Simulation summary

[r²SCAN+rVV10] Nd2BiTe4 in Imma: lowest plasma energy ħω_p over all polarisations = 3.59 eV, intermediate principal plasma energy normalized to the largest = 1, solar absorption efficiency of a flat surface = 53 %, visible light transmittance of a film 10 nm thick = 46 %, plasmonic quality factor −ε_1/ε_2 at 633 nm = 0.00, reflectance at 633 nm = 32 %
[r²SCAN+U+rVV10] rhombohedral CuFeO2: ΔE_f = -1.27 eV atom⁻¹ [experimental value: formation enthalpy = -512.9 kJ/mol (298 K, Kubaschewski's thermochemical tables)]
[HSE06+D3] AlSiS3 in P-1: theoretical energy gap = 3.47 eV
[r2SCAN] SrBe3O4 in P-62c: high-frequency dielectric constant ε_∞ (r2SCAN) = 2.98
[r2SCAN] CaTiO3 in R3c: total (electronic + ionic) dielectric constant = 52.5 [experimental value: CaTiO3 (Pnma): static permittivity = 165 (293 K, approximate value)]
[r²SCAN+rVV10] CsRbMgCd2Te4 (010) in Pbam: surface formation energy = 0.33 J/m²
[r²SCAN+rVV10] CuCdAuSiTe4 in I-4, temperature: 300: κ_ph ∥ c (300 K, BTE, r2SCAN) = 0.64 W/(m K)
[r2SCAN] NbVAl2 in P4/mmm: net magnetic moment μ = 0.00 μB per atom
[r²SCAN+U] LaNi3O6 in C2/m: modulus of rigidity = 62 GPa, modulus of elasticity in tension = 160 GPa
[r2SCAN] SbP in Fm-3m: root mean square Fermi velocity = 8.87 10⁵ m/s, intraband plasma frequency for a-axis polarisation = 5.69 eV, unscreened plasma frequency along b = 5.69 eV, c-axis plasma energy ħω_p = 5.69 eV
[PBEsol] Ru2NbGe in Fm-3m: ΔE_f = -0.29 eV atom⁻¹
[r²SCAN+rVV10] Tb7HfS12 in Pnnm: spin polarization of the current (negative for minority spin) = 0.00 %, root mean square Fermi velocity = 4.42 10⁵ m/s, minimum plasma frequency over all directions = 0.67 eV, resistivity × mean free path (ρλ) = 99.9 10⁻¹⁶ Ω m², ρλ figure of merit along the optimum axis = 41.0 10⁻¹⁶ Ω m², ρλ along the worst axis = 369.6 10⁻¹⁶ Ω m²
[phonons alone in r²SCAN, at 300 K] HfPd2Au3 in C2/m: mean free path of conduction electrons at 300 K with the r2SCAN meta-GGA = 8.9 nm
[PBEsol] Mg13GeO12 in R-3m: net magnetic moment μ = 0.00 μB per atom
[r²SCAN+U] CoAlB2O6 in C2/c: theoretical direct gap E_g^dir = 3.07 eV
[r2SCAN] YZrPd6 in P4/mmm: atomic volume = 16.5 Å³/atom